1. NaCs₂Cl₃ (P3̄m1), V_Cl× center (3-fold site), relative to the pure elements, supercell of 24 atoms: PBE (remark: doubtful: it includes the strain energy of another functional's geometry) energy of formation 5.00 eV
2. Nb (111) surface, d_slab = 17.9 Å: RPBE (remark: doubtful) near-Fermi-level density of states (DOS, window half-width ≈ 0.2 eV) 1.362 states/eV per atom
3. CoFe₂, film with its surfaces parallel to the (010) planes, around 8 Å thick, {110} surface in the parent cubic setting, substitutional Ru on the outermost Fe sites: r2SCAN near-Fermi-level density of states (DOS, window half-width ≈ 0.2 eV) 0.913 states/eV per atom, spin polarisation near the Fermi level -17.69 %, maximum spin magnetic moment on a single atom 2.804 Bohr magnetons
4. wurtzite ZnS (P63mc), (10-10) surface, 13.1 Å film: PBE+D3 electron affinity (EA) 3.60 eV [experimental value: ZnS (phase not stated): electron affinity = 3.82 eV (300 K)]
5. SnInPd (112̄0) surface (P3m1), d_slab = 6.8 Å: PBE surface energy per unit area 0.57 J m-2
6. CrTiB₄ (P6/mmm), Hf_Ti center, on 1 of 4 sublattice sites: WC (remark: doubtful: it includes the strain energy of another functional's geometry) substitutional energy 0.55 eV
7. In5PAs4 (Cm): GFN1-xTB (tight binding) G_VRH 15.79 GPa, E_VRH 43.24 GPa, Poisson's ratio (Voigt–Reuss–Hill average) 0.370, HV (empirical estimate) 2.384 GPa
8. Ti₂CoFe (Fm3̄m): PBE volume 13.1 Å³/atom
9. TaWSe4 (P-6m2), As substituting for Se (next to 3 W), under +0.5% of biaxial strain in the (0001) plane, 6.25% As: rev-vdW-DF2 (remark: doubtful) near-Fermi-level density of states (DOS, window half-width ≈ 0.4 eV) 0.481 states/eV per atom
10. BaSi₂ (P6/mmm), Sr_Ba center, on 1 of 12 sublattice sites: PBEsol a-axis lattice constant 4.099 angstrom, c 4.983 angstrom, average distance from the dopant site to its 12 nearest neighbors 3.404 angstrom, relative change in mean atomic volume -0.713 %
11. WNbTe₄ (P6̄m2), W_Te× center (next to 3 W), relative to the pure elements, supercell of 24 atoms: rev-vdW-DF2 energy of formation 4.07 eV
12. Ti₄SiPd (112̄0) surface (P6̄m2), d_slab = 4.5 Å: PBEsol electron work function 4.03 eV
13. AlGaAs₂ (100) surface (Pmn2₁), d_slab = 4.0 Å: r2SCAN surface energy per unit area 0.63 J m-2
14. Bi₄Se₃Te₃ (Pm): MS2 calculated largest spacing between adjacent energy levels near the Fermi level 0.740 eV, calculated occupied-unoccupied gap 0.740 eV
15. Ti₃CN₂ (101̄0) surface (P3̄m1), d_slab = 7.8 Å: PET-OMat-S (machine-learned potential) surface energy per unit area 2.99 J m-2
16. OsMo (112̄0) surface (P6̄m2), d_slab = 5.5 Å: PBE (remark: doubtful: it includes the strain energy of another functional's geometry) surface energy per unit area 3.11 J m-2
17. Mo₂WS₆, 2D sheet: LDA IP 6.11 eV
18. TiN: rSCAN near-Fermi-level density of states (DOS, window half-width ≈ 0.4 eV) 0.411 states/eV per atom
19. GeSi2 (C2/m), neutral H interstitial, 36-atom cell: r2SCAN calculated largest spacing between adjacent energy levels near the Fermi level 0.446 eV, calculated occupied-unoccupied gap 0.000 eV
20. GaS (P6̄m2): HSE06@PBE calculated E_gap 2.25 eV [experimental value: GaS (P63/mmc): band gap = 2.4 eV (approximate)]
21. Ba₂OS (112̄0) surface (R3̄m), d_slab = 6.2 Å: PET-OMat-S+D3(BJ) (machine-learned potential) surface energy per unit area 0.76 J m-2
22. ZnMgGa₂Al₂O₈ (Imm2): MACE-MPA-0 (machine-learned potential) polycrystalline shear wave velocity 4.186 km/s, Debye characteristic temperature from elastic data 640.2 K
23. beta-InSe, V_In× center, 32-site supercell, μ_Se at the Se-rich limit: r²SCAN+D4 (remark: doubtful: it includes the strain energy of another functional's geometry) energy of formation 1.56 eV
24. ZrHfO₄ (010) surface (Pmmn), d_slab = 5.3 Å: PBE (remark: doubtful: it includes the strain energy of another functional's geometry) surface energy per unit area 1.66 J m-2
25. Fe₂Mn₂NaKAs₄ (Cmm2): LDA net magnetic moment μ 0.51 μ_B/atom
26. In₂AsSb (R3m): PBEsol a-axis lattice constant 4.463 angstrom, c 43.70 angstrom
27. rock-salt AlN: PW91 volume 8.5 Å³/atom [experimental value: AlN (P63mc): volume = 10.43 Å³/atom (diffraction)]
28. Ge₃Si₃N₈ (Cc), In_Ge center (site 1 of 3), on 1 of 6 sublattice sites: r2SCAN (remark: doubtful: it includes the strain energy of another functional's geometry) substitutional energy 3.06 eV
29. RuCo3Ni2 (Pmmm), (110) surface, 4.1 Å film: PBEsol electron work function 5.17 eV
30. Pb2SSe (R-3m): PBE a-axis lattice constant 4.316 angstrom, c 21.14 angstrom, density 7.675 g/cm^3, average nearest-neighbor distance 3.033 angstrom, shortest interatomic distance 3.014 angstrom
31. YSc2N3 (C2/c): PET-MAD-S 1.6 (machine-learned potential) G_VRH 141.7 GPa, E_VRH 332.7 GPa, Poisson's ratio (Voigt–Reuss–Hill average) 0.174
32. Al₂CuRu (P4/mmm): PBEsol+SOC calculated E_gap 0.00 eV